Computed values

## AlGaSe₃ in Cmc2₁, No. 36, (010)-plane biaxial strain: +2.4%
rev-vdW-DF2 results
hole conductivity effective mass (directional harmonic mean): 0.372 m₀
strain energy: 10.70 meV per atom
avg. in-plane stress (+ = tension): 3.034 GPa

## Co₃Ni₄Pd in C2/m, No. 12, (100)-plane biaxial strain: +2%
AM05 results
mean density of states in a window of roughly ±0.2 eV centred on E_F: 1.232 states/eV per atom
DOS spin polarization near E_F: -74.25 %
largest local magnetic moment (spin contribution): 1.735 μ_B

## Ag₂I₆Ir in R3̄, No. 148
DFT (LDA) results
elastic stiffness constant C33: 34.38 GPa
elastic stiffness constant C44: 10.74 GPa
Hill-averaged Poisson ratio: 0.330

## ScPt5Sb in P4/mmm, +2.4% uniaxial strain along [100]
PET-OMat-S (machine-learned potential) results
mean atomic volume: 17.8 A^3/atom

## AgCuGeHgSe₄ in C2, No. 5
DFT (PBEsol) results
calculated E_g: 0.00 eV

## CeGd₂In₃ in P4/mmm, No. 123
PET-OMat-S (machine-learned potential) results
enthalpy of formation: -0.47 eV/atom

## TiSe5 in Cmcm, at 0.5 GPa
rev-vdW-DF2 results
mean atomic volume: 23.8 A^3/atom

## CoNiZr₂ in Amm2, No. 38, ε_[001] = -3%, uniaxial
hybrid DFT (HSE06) results
calculated E_g: 0.00 eV

## Co₂Si₆Ti in P3̄m1, No. 164
OFR2 results
mean density of states in a window of roughly ±0.2 eV centred on E_F: 0.356 states/eV per atom

## diruthenium trioxide in Cmcm, No. 63
MS-B86bl results
mean density of states in a window of roughly ±0.2 eV centred on E_F: 0.530 states/eV per atom

## SnGe3Si10 in R3m, -2% biaxial strain in the (0001) plane
DFT (r2SCAN) results
mean atomic volume: 20.9 A^3/atom

## HfS₄Sn in C2/m, No. 12
rev-vdW-DF2 results
mean density of states in a window of roughly ±0.2 eV centred on E_F: 0.096 states/eV per atom

## Fe3NiN4 in P-43m
PET-OMat-S (machine-learned potential) results
enthalpy of formation: -0.10 eV/atom

## LuBiK2F8 in P4/mmm
DFT (PBEsol) results
enthalpy of formation: -3.09 eV/atom

## chalcopyrite copper thiogallate
vdW-DF3-opt2 results
mean atomic volume: 18.7 A^3/atom
experimental value: volume 18.75 Å³/atom (diffraction)

## alpha-CsReO4 in I41/amd
DFT (PBEsol) results
enthalpy of formation: -1.86 eV/atom
experimental value: CsReO4 (Pnma): formation enthalpy -1076 kJ/mol, or -1.859 eV/atom (298 K)

## C₂H₈IN in C2/m, No. 12, pressurized to 4.5 GPa
rVV10 results
minimum optical phonon frequency ω_min at the Γ point (imaginary modes negative): 37.35 cm-1

## chromium monoarsenide in I4₁md, No. 109, lattice fixed to that of VAs
MS1 results
remark: doubtful
spectral reflectance at 589 nm: 47.55 %
real refractive index (589 nm): 3.210
imaginary refractive index (589 nm): 2.599
real refractive index (193 nm): 1.595
imaginary refractive index (193 nm): 2.736

## HgMg₃O₇Zn₃ in R3m, No. 160
DFT (PBEsol) results
mean atomic volume: 12.5 A^3/atom

## Ag₃Ga₂Ti₅ in P3m1, No. 156
PET-OMat-S (machine-learned potential) results
remark: without LO-TO splitting
highest phonon wavenumber at q = 0 (without LO–TO splitting): 272 cm-1

## ZrAgF6 in Fm-3m
SevenNet-l3i5 (machine-learned potential) results
enthalpy of formation: -2.73 eV/atom

## Sr2TeCl2 in R-3m
r²SCAN+rVV10 results
mean atomic volume: 33.5 A^3/atom

## I₆Rb₂Ru in Fm3̄m, No. 225
SCAN+rVV10 results
net spin moment: 0.22 μB/atom

## RbRhSe2 in R-3m
DFT (PBEsol) results
elastic stiffness constant C13: 36.43 GPa
elastic stiffness constant C33: 72.69 GPa
elastic stiffness constant C44: 30.46 GPa
Hill-averaged Poisson ratio: 0.275
v_L (polycrystal): 4.031 km/s
transverse acoustic velocity v_T in polycrystalline form: 2.247 km/s

## GeSc₄Te₃ in Pm3̄m, No. 221
DFT (PBEsol) results
enthalpy of formation: -1.09 eV/atom

## Co₃Ge₄Ni₅ in P3m1, No. 156
SevenNet-l3i5 (machine-learned potential) results
elastic stiffness constant C44: 24.11 GPa
Hill-averaged Poisson ratio: 0.419
v_L (polycrystal): 4.965 km/s
transverse acoustic velocity v_T in polycrystalline form: 1.851 km/s
Debye temperature (elastic): 275.2 K

## AgAuV₆ in Pm3̄, No. 200
PET-MAD-S 1.6 (machine-learned potential) results
mean atomic volume: 14.3 A^3/atom

## InNi₄SbSn₂ in Pmm2, No. 25
N12 results
mean density of states in a window of roughly ±0.2 eV centred on E_F: 0.487 states/eV per atom

## MgMnZn in P4/nmm, No. 129
DFT (LDA) results
remark: doubtful: it includes the strain energy of another functional's geometry
enthalpy of formation: 0.03 eV/atom

## HfN₂SiZr₄ in P6̄m2, No. 187
DFT (r2SCAN) results
mean density of states in a window of roughly ±0.2 eV centred on E_F: 0.568 states/eV per atom

## ordered GaP₀.₈₇₅Sb₀.₁₂₅ in I4̄2m, No. 121
M06 results
calculated E_g: 2.29 eV

## FeIn₃Zr₂ in P6₃/mmc, No. 194, lattice fixed to that of Zr₂FeAl₃
DFT (PBEsol) results
avg. NN distance r_NN: 2.691 angstrom
average of the 12 shortest interatomic distances from the In site: 2.803 angstrom